CdMgSn2O6 (space group R3)
functional: DFT-PBE
ρ: 6.219 g/cc
mean NN distance: 2.091 angstrom
lattice parameter a: 5.449 angstrom
c: 14.64 angstrom
average distance from the Mg site to its 3 nearest neighbors: 2.105 angstrom

Ni2Cu3Al3 (space group P-6m2)
functional: DFT (LDA)
remark: doubtful: it includes the strain energy of another functional's geometry
heat of formation: -0.27 eV per atom

Ca2ZrTiO4S2 (space group I4mm), on the lattice of Pb2ZrTiO4S2
functional: DFT (r2SCAN)
computed E$_g$ (direct): 2.540 eV

ordered PbHf$_{0.5}$Zr$_{0.5}$O$_3$ (space group #225)
functional: DFT (LDA)
remark: doubtful: it includes the strain energy of another functional's geometry
heat of formation: -2.85 eV per atom

Hg₂AsBr (space group P3m1)
functional: PET-MAD-S 1.6 (machine-learned potential)
heat of formation: -0.22 eV per atom

Sr$_2$TiSnO$_6$ (space group #225)
functional: DFT-PBEsol
computed electronic band gap: 3.18 eV

ScNbO$_4$ (space group #119)
functional: r2SCAN+rVV10
computed electronic band gap: 2.52 eV
measured: ScNbO4 (monoclinic wolframite-type, P2/c): band gap = 4.8 eV (powder, UV-vis diffuse reflectance)

Na2SnCSiO7 (space group P21/m)
functional: DFT (LDA)
remark: doubtful: it includes the strain energy of another functional's geometry
heat of formation: -2.28 eV per atom

ordered WS$_{0.75}$Se$_{1.25}$ (space group #156), -2% biaxial strain in the (0001) plane
functional: revTPSS
effective mass of electrons: 0.47 m₀

AgCrSSe (space group #160), +1% uniaxial strain along [0001]
functional: DFT-PBEsol
mean ε$_{trans}$: -0.445 %

AuCuSnSb (space group P3m1)
functional: DFT (r2SCAN)
computed electronic band gap: 0.00 eV

Mn2SSe (space group P21/m), on the lattice of Fe2SSe
functional: DFT-PBE
net spin moment: 0.01 μ_B/atom

ordered Ga$_{0.75}$Al$_{0.25}$ (space group #139), at 8 GPa
functional: PET-OMat-S (machine-learned potential)
V/N: 16.2 A^3/atom

Co$_2$TiAl$_4$ (space group #8)
functional: DFT-PBEsol
N(E) within ~0.2 eV of E$_F$: 0.663 states/eV per atom

Sr$_2$HfSnO$_6$ (space group #87)
functional: RPBE
remark: doubtful: it includes the strain energy of another functional's geometry
relative energy E$_{rel}$ (reference: P4/mmm structure): -31.16 meV/atom

GaAl$_2$N$_3$ (space group #156), +3% biaxial strain in the (0001) plane
functional: PBE+D3(BJ)
energy relative to the unstrained structure: 26.26 meV/atom
direction-averaged in-plane stress σ$_{ip}$ (positive for tension): 12.58 GPa

HfWCN (space group #160), at 15 GPa
functional: DFT-PBE
N(E) within ~0.2 eV of E$_F$: 0.295 states/eV per atom
mean carrier speed at the Fermi energy: 6.763 10⁵ m/s

RhNiAl$_2$ (space group #123)
functional: MACE-MPA-0 (machine-learned potential)
G$_H$: 86.68 GPa
Young's modulus (Voigt–Reuss–Hill average): 224.4 GPa
c$_{11}$: 263.9 GPa
c$_{12}$: 142.8 GPa
c$_{13}$: 140.1 GPa
c$_{33}$: 265.1 GPa

ordered ZnS$_{0.6}$Se$_{0.2}$Te$_{0.2}$ (space group #44)
functional: SCAN
effective mass of electrons: 0.15 m₀

rutile HfO$_2$
functional: DFT-PBE
V/N: 12.9 A^3/atom
measured: HfO2 (P21/c): volume = 11.53 Å³/atom (diffraction)

ordered Ba$_{0.5}$Ca$_{0.5}$ZrO$_3$ (space group #123)
functional: DFT-PBE
V/N: 14.7 A^3/atom

spinel Sn$_3$N$_4$
functional: MACE-MPA-0+D3(BJ) (machine-learned potential)
V/N: 13.0 A^3/atom

NaO (space group #71)
functional: GW (G0W0 from PBE)
computed electronic band gap: 5.04 eV

LiPdGa2 (space group Fm-3m), at 5 GPa
functional: DFT-PBEsol
V/N: 13.5 A^3/atom
measured: LiPdGa2 (Fm-3m) at ambient pressure: volume = 13.87 Å³/atom (diffraction)

α-quartz GeO$_2$ (space group #152)
functional: DFT-PBEsol
remark: without LO-TO splitting
highest optical phonon frequency at Γ: 902 1/cm
measured: highest zone-centre phonon = 960 cm⁻¹ (Raman)

LiBO$_2$ (space group #14)
functional: DFT-PBEsol
V/N: 9.3 A^3/atom
measured: volume = 9.26 Å³/atom (diffraction)

SbFeO$_3$ (space group #99)
functional: PBE+rVV10L+U
remark: not the ground state
effective mass of electrons: 0.34 m₀

SnSi$_2$CGe$_2$ (space group #44)
functional: PET-OMAD-S (machine-learned potential)
V/N: 18.9 A^3/atom

BiSbTe (space group #156), +4.5% uniaxial strain along [1-100]
functional: DFT-PBEsol
lattice parameter a: 4.507 angstrom
c: 17.18 angstrom
ρ: 7.791 g/cc
mean NN distance: 3.030 angstrom
shortest bond length from Sb to its first coordination sphere: 2.988 angstrom
largest Sb–ligand distance in the first coordination shell: 3.199 angstrom

AgCu$_5$I$_6$ (space group #6), -0.75% uniaxial strain along [010]
functional: GFN1-xTB (tight binding)
hole effective mass m$_h$* harmonically averaged over directions: 0.826 m₀
energy relative to the unstrained structure: 0.240 meV/atom
axial stress under uniaxial loading (tensile positive): -0.338 GPa

VS$_2$ (space group #164), on the lattice of SnS2
functional: PBE+D3(BJ)
mean NN distance: 2.457 angstrom
average distance from the V site to its 6 nearest neighbors: 2.457 angstrom

orthorhombic MgGeN$_2$ (space group #33), +2% biaxial strain in the (001) plane
functional: DFT-PBEsol
computed E$_g$ (direct): 2.426 eV
measured: MgGeN2 (Pna21): band gap = 4.28 eV (film, optical transmittance)